| Formula | Symmetry | System | measured | Functional | Remark | Result |
|---|---|---|---|---|---|---|
| Ta2Se | P4/nmm | - | - | r2SCAN+rVV10 | - | depth of the highest occupied state below the vacuum level in an isolated layer 3.73 eV; work function difference ΔΦ between the two faces of a free-standing layer 0.00 eV; theoretical band gap increase from bulk to freestanding monolayer 0.00 eV; net magnetic moment per unit area of a freestanding monolayer 0 μB per nm²; exfoliation energy 34.3 meV/Å^2 |
| rhabdophane-type lanthanum phosphate | - | - | LaPO4 (P21/c): band gap 8.7 eV | hybrid DFT (HSE06) | - | theoretical bandgap 7.1 eV |
| Ir<sub>3</sub>NiNp<sub>2</sub> | R-3m, No. 166 | - | - | DFT (r2SCAN) | - | spin polarization P of the electric current (P < 0 for minority spin) -5 %; minimum plasma frequency over all directions 3.60 eV; largest plasma energy ħω_p along any direction 3.66 eV; resistivity–mean free path product 11.6 10⁻¹⁶ Ω m²; product of bulk resistivity and mean free path along the most favourable axis 11.4 10⁻¹⁶ Ω m²; ρλ along the worst axis 11.7 10⁻¹⁶ Ω m² |
| MgAl2O4 spinel | Fd-3m | (100) surface | - | DFT (r2SCAN) | - | ionization potential 6.5 eV |
| Rh2CdGe | P4/mmm | (102) surface | - | DFT (r2SCAN) | - | surface energy per unit area 1.3 J/m^2 |
| Ca8HfTi7O24 | I4/m | - | - | hybrid DFT (HSE06) | - | cell volume per atom 11 Å³/atom |
| Cu<sub>2</sub>Pt<sub>3</sub>Nd | P6/mmm, No. 191 | - | - | DFT (r2SCAN) | - | incompressibility 173 GPa |
| BiTeI | P3m1 | - | formation enthalpy -82.58 kJ/mol (298 K, EMF data of Aliev and Babanly 2008) | HSE06+D3 | - | formation energy -0.4 eV atom⁻¹ |
| RuSiB | Pnma, No. 62 | spin-restricted | - | DFT (r2SCAN) | - | crystal density 7.19 g/cm^3; cohesion energy 5.81 eV atom⁻¹; DOS at E<sub>F</sub> 0.108 per eV per atom |
| Zr<sub>5</sub>Si<sub>2</sub>Sb<sub>2</sub> | Cmce, No. 64 | - | - | DFT (r2SCAN) | - | incompressibility 119 GPa |
| Mn<sub>4</sub>Li<sub>8</sub>O<sub>11</sub> | P1, No. 1 | - | - | DFT (r2SCAN) | - | maximum atomic magnetic moment μ<sub>max</sub> 2.99 μB; volume magnetization μ<sub>0M</sub> 0.00 T; energy advantage of parallel spin alignment over the best alternative arrangement -95 meV per magnetic atom |
| La3PI3 | I4132 | - | volume 34.27 Å³/atom (diffraction) | DFT (r2SCAN) | - | cell volume per atom 35 Å³/atom |
| orthorhombic lanthanum gallate(101) | - | - | - | r2SCAN+rVV10 | perhaps lowered by a distortion | surface energy per unit area 1.7 J/m^2 |
| Ta<sub>2</sub>SiAs<sub>3</sub> | P-4m2, No. 115 | - | - | DFT (r2SCAN) | - | elastic shear modulus 85 GPa; Young modulus 217 GPa |
| SnRh<sub>6</sub>Mo | P4/mmm, No. 123 | - | - | DFT (r2SCAN) | - | total magnetic moment per atom 0.0 μ_B/atom |
| Cu<sub>4</sub>TlS<sub>3</sub> | P4/mmm, No. 123 | - | - | DFT (PBEsol) | - | cell volume per atom 17 Å³/atom |
| ZnAlAsS | Pmn21 | - | - | hybrid DFT (HSE06) | - | theoretical bandgap 2.5 eV |
| Pt5TlP | P4/mmm | (111) surface | - | RPBE | - | E<sub>ads</sub>(O) from RPBE 0.16 eV; E<sub>ads</sub>(C) from RPBE 1.89 eV; RPBE adsorption energy difference E<sub>ads</sub>(C) − E<sub>ads</sub>(O) 1.727 eV |
| W<sub>3</sub>B<sub>2</sub> | P4/mbm, No. 127 | - | - | RPBE | −1.78 eV on another face | RPBE-calculated adsorption energy E<sub>ads</sub> for OH -0.999 eV |
| monoclinic MoY<sub>2</sub>O<sub>6</sub> | - | - | - | DFT (r2SCAN) | without LO-TO splitting | highest optical phonon frequency at Γ 874 cm^-1 |
| bixbyite yttrium oxide | - | - | density 5.03 g/cm³ (cubic, theoretical density), cohesive energy 7.2726 eV per atom (cubic, 0 K) | DFT (r2SCAN) | - | crystal density 5.02 g/cm^3; formation energy ΔE<sub>cp</sub> relative to the most competing phases -550 meV atom⁻¹; cohesion energy 7.22 eV atom⁻¹ |
| Cu<sub>4</sub>YSi<sub>2</sub>(150) | Cmmm, No. 65 | - | - | DFT (r2SCAN) | - | surface energy per unit area 1.5 J/m^2 |
| YCu2Ga3 | P6/mmm | (11-21) surface | - | r2SCAN+rVV10 | - | work function φ 4.3 eV |
| Zn<sub>2</sub>IrCa<sub>3</sub> | Pnma, No. 62 | - | - | DFT (PBEsol) | - | total magnetic moment per atom 0.0 μ_B/atom |